DFT results

formula; symmetry; case; functional; remark; result; experiment
YZrNO2; I212121; at 12 GPa; DFT-PBEsol; -; hole conductivity effective mass (directional harmonic mean) 1.051 m_0; -
InRuMg; #38; -; vdW-DF-cx; -; calculated band gap 0.0 eV; -
SnAuSc; #194; -; DFT-r2SCAN; -; V/N 21 A^3/atom; SnAuSc (F-43m): volume = 22.04 Å³/atom (diffraction)
PbFBr; #63; started as P21/m; PET-MAD-S 1.6 (machine-learned potential); doubtful: it includes the strain energy of another functional's geometry; ΔE relative to Cmcm 0.03 meV atom⁻¹; -
SnZnAgNaS₄; #82; +3% biaxial strain in the (100) plane, other dimensions held; DFT-HSE06; -; "calculated lowest direct band-gap energy E_dir 1.941 eV; E_strain 13.19 meV atom⁻¹; mean in-plane stress (negative in compression) 2.757 GPa"; -
HfBaSb₂O₈; #12; +0.75% biaxial strain in the (001) plane; DFT-PBEsol; -; "E_strain 0.368 meV atom⁻¹; mean in-plane stress (negative in compression) 0.700 GPa"; -
Al₅N₃PAs; #21; -; DFT-r2SCAN; -; V/N 14 A^3/atom; -
TiV₄C₅; #166; -; AM05; -; N(E) within ~0.2 eV of E_F 0.418 states/eV per atom; -
K2SBr3Cl3; Fmm2; -; mTASK; -; "energy at which optical absorption first reaches 10 per micrometre 2.619 eV; reflectivity at 589 nm 17.87 %; RI at 589 nm 2.464; imaginary part of the refractive index at 589 nm 0.000; RI at 193 nm 0.191; imaginary part of the refractive index at 193 nm 0.422"; -
GaCrMn₂O₆; #146; -; DFT-PBEsol; -; magnetic moment per atom 0.5 μB per atom; -
IrZrSi; #62; -; HISS; -; calculated band gap 0.0 eV; band gap = 0 eV (a metal, no gap)
Sc₄AsS₄; #12; -; DFT-r2SCAN; -; "N(E) within ~0.2 eV of E_F 0.260 states/eV per atom; Hill shear modulus 51.44 GPa; Hill Young's modulus E_H 125.3 GPa; ν_VRH 0.217; v_L (polycrystal) 6.418 km s⁻¹; transverse sound velocity v_t of the polycrystalline aggregate 3.856 km s⁻¹"; -